Computed values

Formula, Symmetry, Case, Functional, Remark, Result, measured
zinc-blende SnGe, -, -, GFN1-xTB (tight binding), -, Voigt–Reuss–Hill shear modulus 22.94 GPa; modulus of elasticity (Hill average) 61.58 GPa; Hill-averaged Poisson ratio 0.342; empirically estimated Vickers hardness 3.464 GPa; polycrystalline longitudinal sound velocity 4.126 km/s; vt (polycrystal) 2.021 km/s, -
tetragonal Ta7Ni, I4/mmm, -, HSE12, -, DOS near EF (about ±0.2 eV) 0.538 states/eV per atom, -
CsNaCd2Sb2, P-3m1, -3% uniaxial strain along [1-100], HSE06, -, theoretical direct band gap 0.563 eV, -
BaLuTe2F, P4/mmm, -, LDA, -, E_form -2.25 eV atom⁻¹, -
CsLiSn4Cl10, I422, -, r2SCAN, -, V/N 28.6 A^3/atom, -
monoclinic C7H12Cl6N6O6, C2, at a pressure of 3 GPa, PET-OMat-S+D3(BJ) (machine-learned potential), without LO-TO splitting, highest phonon wavenumber at q = 0 (without LO–TO splitting) 3651 cm-1, -
tetragonal NaAlSe2, I-42d, -, HSEsol, -, theoretical direct band gap 3.509 eV; hole effective mass (harmonic mean over directions) 0.575 m₀, -
orthorhombic NbWIrCu, Pmm2, -, PBEsol, without LO-TO splitting, highest phonon wavenumber at q = 0 (without LO–TO splitting) 240 cm-1, -
trigonal Ni2CuIn2, P-3m1, -, PBEsol, -, V/N 15.5 A^3/atom, -
hexagonal Y3AuIn5, P-62m, -, MACE-MPA-0 (machine-learned potential), -, E_form -0.54 eV atom⁻¹, -
tetragonal WNi8, I4/mmm, -, r2SCAN, -, c33 321.1 GPa; c44 144.9 GPa; Hill-averaged Poisson ratio 0.323; polycrystalline longitudinal sound velocity 5.833 km/s; vt (polycrystal) 2.980 km/s; θD from elastic constants 447.8 K, -
trigonal Cu2TeSe6, P-31m, -, AM05, -, E_form 0.01 eV atom⁻¹, -
tetragonal HfTa3Mo4, P4/mmm, -, PBEsol+DMFT, -, largest lasting magnetic moment of any d shell in the paramagnetic regime 0.123 μ_B; maximum equal-time d-shell moment 1.744 μ_B; effective mass enhancement 1.084, -
tetragonal MnFe2Pt, I-4m2, -, LDA, not the ground state; doubtful, V/N 11.5 A^3/atom, -
orthorhombic BaSc4O7, Pmn2_1, in the BaGa4O7 lattice, r2SCAN, -, theoretical direct band gap 4.769 eV, -
tetragonal Cr4ZnGa, P4/nmm, -, r2SCAN, not the ground state; doubtful, E_form 0.11 eV atom⁻¹, -
trigonal Ag8Li, P-3m1, under uniaxial strain of -2.25% in the [0001] direction, r2SCAN, -, theoretical bandgap energy 0.00 eV, -
orthorhombic Ca2PtCuAl4, Amm2, -, SevenNet-l3i5 (machine-learned potential), -, Voigt–Reuss–Hill shear modulus 23.00 GPa; modulus of elasticity (Hill average) 60.95 GPa; Hill-averaged Poisson ratio 0.325; polycrystalline longitudinal sound velocity 4.321 km/s; vt (polycrystal) 2.201 km/s; θD from elastic constants 272.7 K, -
orthorhombic TaNb11, Immm, "biaxial ε∥ = +0.5%, (010) plane", r2SCAN, -, longest Nb bond length in the first coordination shell 2.885 Å; out-of-plane strain normal to (010) -0.763 %, -
hexagonal FeSn8, P-62m, -, PBEsol, without LO-TO splitting, highest phonon wavenumber at q = 0 (without LO–TO splitting) 205 cm-1, -
monoclinic K2Al2Se3S, Pm, -, PBEsol, -, lowest Γ-point phonon frequency excluding acoustic modes (imaginary reported as negative) 28.59 cm-1; strong-absorption onset (α = 10 μm⁻¹) 3.781 eV; optical reflectance for 589 nm light 14.36 %; real refractive index (589 nm) 2.220; 589 nm extinction coefficient 0.000; real refractive index (193 nm) 2.116, -
orthorhombic Ta3W3Cr2, Immm, -, PBEsol, -, θD from elastic constants 348.6 K, -
Co10NiPtAl4, Imm2, -3% uniaxial strain along [100], SOGGA, -, DOS near EF (about ±0.4 eV) 1.184 states/eV per atom; degree of spin polarisation around EF -61.99 %; maximum local spin moment 1.372 μ_B, -
cubic Mg6SnO8, Fm-3m, "biaxial ε∥ = +0.75%, (001) plane", HSE06, -, theoretical direct band gap 5.505 eV; energy relative to the unstrained structure 0.808 meV atom⁻¹; avg. in-plane stress (+ = tension) 1.834 GPa, -
tetragonal ZrPtGe2, P4/nmm, at a pressure of 8 GPa, r2SCAN, -, DOS near EF (about ±0.2 eV) 0.420 states/eV per atom, -
monoclinic Zn7S2Se2Te3, C2/m, -, PET-OMat-S (machine-learned potential), -, E_form -0.32 eV atom⁻¹, -
monoclinic HfZrTi2Se2Te6, Pm, -, r2SCAN+rVV10, doubtful: it includes the strain energy of another functional's geometry, E_form -1.03 eV atom⁻¹, -
NaCl-type GaTe, -, under uniaxial strain of +1% in the [110] direction, vdW-DF3-opt1, -, DOS near EF (about ±0.2 eV) 0.409 states/eV per atom; Fermi velocity averaged over the Fermi surface 11.20 10⁵ m/s, -
tetragonal HfMn2Ni9, P4/mmm, under uniaxial strain of -1.5% in the [100] direction, r2SCAN, -, DOS near EF (about ±0.4 eV) 0.591 states/eV per atom; degree of spin polarisation around EF -25.49 %; maximum local spin moment 3.693 μ_B; energy relative to the unstrained structure 1.276 meV atom⁻¹; stress along the uniaxial loading direction (positive for tension) -2.364 GPa, -
HfSiO4, I41/amd, +1% uniaxial strain along [001], PBEsol, doubtful: the result may have an error that comes from the set-up or the analysis, average electron effective mass 1.58 m₀, -
cubic TiTe2, Pa-3, -, rev-vdW-DF2, -, V/N 26.3 A^3/atom, TiTe2 (P-3m1): volume = 26.76 Å³/atom (diffraction)
cubic WPd12, Im-3, -, GFN1-xTB (tight binding), -, V/N 16.3 A^3/atom, -